Formula, Symmetry, System, Theory, Remark, Result, measured
ScAlP2O8, I-4m2, -, r2SCAN meta-GGA, -, computed E_gap 5.6 eV, -
Ag2NaSbCl6, R-3, temperature: 300, "self-consistent phonons (a learned potential corrected by PBEsol, on DFT's structure as the potential relaxed it when warm)", -, "lowest static phonon frequency in the superlattice at 300 K (SCPH, PBEsol-corrected potential) 7 cm-1; lowest static phonon frequency among modes that double the unit cell at 300 K from SCPH using a potential corrected to PBEsol 7 cm-1; static frequency of the lowest zone-centre optic mode at 300 K from SCPH using a potential corrected to PBEsol 23 cm-1; static frequency of the lowest zone-centre optic mode, provided it is polar, at 300 K from SCPH using a potential corrected to PBEsol 23 cm-1; degree of anharmonicity σ at 300 K from SCPH, as relaxed with a machine-learning potential corrected to PBEsol 0.50; atomic volume at 300 K from SCPH with a PBEsol-corrected machine-learning potential 26.58 A^3/atom", -
Zn2SbI, I-42d, -, r²SCAN+rVV10, -, electron effective mass 0.14 m₀, -
TaNS, R-3m, -, r²SCAN+rVV10, -, net spin moment 0.0 μ_B/atom, -
LuNa3Sb2F12, P3, -, r2SCAN meta-GGA, -, energy relative to competing phases 57 meV atom⁻¹; E_coh per atom 4.34 eV atom⁻¹, -
C15 Rh2Sr, -, -, r2SCAN meta-GGA, -, "maximum local magnetic moment 0.29 μB; volume magnetization μ0M 0.11 T; absolute value of the spin polarization at EF 35 %; lowest energy among non-FM spin configurations, referenced to FM 9 meV per magnetic atom", -
AlB2-type ScB2, -, -, DFT (PBEsol), -, logarithmic average phonon frequency ω_log 54.5 meV; product λ⟨ω²⟩ of EPC constant and mean square phonon frequency 1128 meV², -
CoAc5Se4, R-3m, -, DFT (PBEsol), -, enthalpy of formation -1.5 eV atom⁻¹, -
HgCdO2, R-3m, -, r²SCAN+rVV10, -, computed minimum direct band gap 0.87 eV, -
PtPdNb, Imm2, -, r2SCAN meta-GGA, -, enthalpy of formation -0.6 eV atom⁻¹, -
elpasolite BiKCs2Cl6, -, -, a fit to the RPA's screening (on r²SCAN's bands), -, screening parameter μ 1.20 Å⁻¹, -
Os3HfB, Pm-3m, -, r2SCAN meta-GGA, -, enthalpy of formation -0.4 eV atom⁻¹, -
CuBa2AsF2, R3m, -, HSE06 hybrid DFT, -, computed minimum direct band gap 1.15 eV, -
SnLiN, P63mc, -, r²SCAN+rVV10, -, volume 15 A^3/atom, -
IrSi3As3, Cm, "gap: HSE06, wavelength: 589, thickness: 500", "r²SCAN+rVV10 with independent particles and HSE06's gap, where absorption reaches 1 per μm", "by direct transitions alone, 0.52 eV above the indirect gap", absorption onset (α = 1 μm⁻¹) 2.07 eV, -
Bi2S3, R-3m, -, r²SCAN+D4, -, volume 26 A^3/atom, Bi2S3 (Pnma): volume 25.11 Å³/atom (diffraction)
Sn2RbCsBr6, Amm2, -, r²SCAN+rVV10, -, crystallographic density Dx 4.15 g/cm3; energy relative to competing phases 24 meV atom⁻¹; E_coh per atom 3.07 eV atom⁻¹, -
HfNpN2, R-3m, -, r2SCAN meta-GGA, -, crystallographic density Dx 13.94 g/cm3; energy relative to competing phases -47 meV atom⁻¹; E_coh per atom 6.87 eV atom⁻¹; N(EF) 0.54 per eV per atom, -
TlAu4Sr, F-43m, -, isotropic Eliashberg theory in PBEsol, -, Tc (isotropic Migdal–Eliashberg) 3.8 K, -
NaPd3N, Pm-3m, -, r2SCAN meta-GGA, -, enthalpy of formation 0.0 eV atom⁻¹, -
Zn3PI3, Pm, -, r2SCAN meta-GGA, -, optical permittivity ε_opt 5.47, -
ZrHfO2Se2, R3, -, "r²SCAN with independent particles and HSE06's gap, at 589 nm", -, birefringence at 589 nm (if below the direct band gap) 0.000, -
HoCsS2, P63/mmc, -, r²SCAN+rVV10, 4f moments left out, net spin moment 0.0 μ_B/atom, -
InHgSbTe, Pmm2, -, "PBEsol, at 300 K with vibrations", -, PBEsol volume at 300 K including vibrational effects 35.01 A^3/atom, -